{"formula": "amorphous Ga2O3 (a-Ga2O3)", "case": "O atom (bonded to 3 Ga; 3.47 Å from the defect) at interstitial H (charge -1; as a hydroxyl; nearest metals Ga at 2.5 Å, Ga at 2.5 Å, Ga at 2.8 Å, Ga at 3.0 Å and Ga at 3.0 Å)", "xc": "r2SCAN", "remark": "not checked against measurements; a learned potential made the glass; metals trap two of the electrons, and in HSE06 such forms are almost never as stable as charge +1; includes a lasting rearrangement of the glass; without the cell's charged background, about 0.2 eV higher per unit of positive charge; with the core hole its sign may differ", "initial-state O 1s core-level binding energy shift relative to the O average in the defect-free film [eV]": -0.13, "O 1s binding energy shift in the initial-state approximation, relative to the same atom without the defect [eV]": -0.25}
{"formula": "PtSbS", "sg": "P213", "xc": "r2SCAN", "unit-cell parameter a [Å]": 6.245, "measured": "a = 6.174 Å (ullmannite-type cubic, 300 K, powder X-ray diffraction)"}
{"formula": "the gas-phase dissociative ionization e⁻ + ZrCl4(NHMe2) → ZrCl4⁺ + HNMe2 + 2 e⁻", "xc": "r²SCAN-D4//ωB97X-D3(BJ)", "remark": "not checked against measurements", "thermodynamic threshold energy at 0 K [eV]": 12.11}
{"formula": "CH3O* on Mo(111)", "case": "simulation cell of 1.2 nm² in the surface plane", "xc": "RPBE//rev-vdW-DF2", "remark": "the surface itself rearranges", "Ē_f per adsorbate (θ = 11.6 nm⁻², zero of energy: CH4(g), H2O(g), H2(g)) [eV]": 1.32, "Ē_f per adsorbate (θ = 13.3 nm⁻², zero of energy: CH4(g), H2O(g), H2(g)) [eV]": 1.71}
{"formula": "BPSG dielectric containing three boron and two phosphorus atoms per 14 silicon atoms (represented by Si28B6P4O75)", "case": "one HCl molecule, at the bottleneck of one simulation cell, in a ring of 8 Si, 2 B, 1 P and 11 O atoms, centered 1.31 Å from the nearest atom of the unperturbed glass, shortest contact H–O 2.19 Å", "xc": "transition-state theory on r²SCAN+rVV10", "remark": "not checked against measurements; the glass is a bond-switching model; may hold only below about 10^4 Pa; for the intact gas, which may also react with the glass; uncertain by an order of magnitude or more; a real film may be far more permeable", "decimal logarithm of the permeability P (mol m⁻¹ s⁻¹ Pa⁻¹) of that simulation cell in the dilute-gas limit at 25 °C": -37.0}
{"formula": "the gas-phase ion-pair formation e⁻ + TMDSO → (CH3)2SiHOSi(CH3)2⁺ + H⁻ + e⁻", "case": "parent molecule: 1,1,3,3-tetramethyldisiloxane", "xc": "PBE0-D3(BJ)//ωB97X-D3(BJ)", "remark": "not checked against measurements", "thermodynamic threshold energy at 0 K [eV]": 9.09}
{"formula": "Y/Ta co-substituted Pca2₁ ZrO2 (Y on 3.12% of cation sites, Ta on 3.12% of cation sites)", "case": "cell and ions relaxed to zero stress, single Zr30YTaO64 SQS cell", "xc": "r²SCAN+rVV10", "ε_r^S (static, mean)": 25.2, "clamped static relative permittivity along a (long axis)": 21.6, "ε_22^S (static)": 27.2, "static relative permittivity ε_r along the polar c-axis at constant strain": 26.9}
{"formula": "ionizing electron–AlH2(SiH3) collision in the gas phase that yields the AlH2 cation, a neutral SiH3 fragment and 2 free electrons", "xc": "ωB97M-V//ωB97X-D3(BJ)", "remark": "not checked against measurements", "thermodynamic threshold energy at 0 K [eV]": 9.98}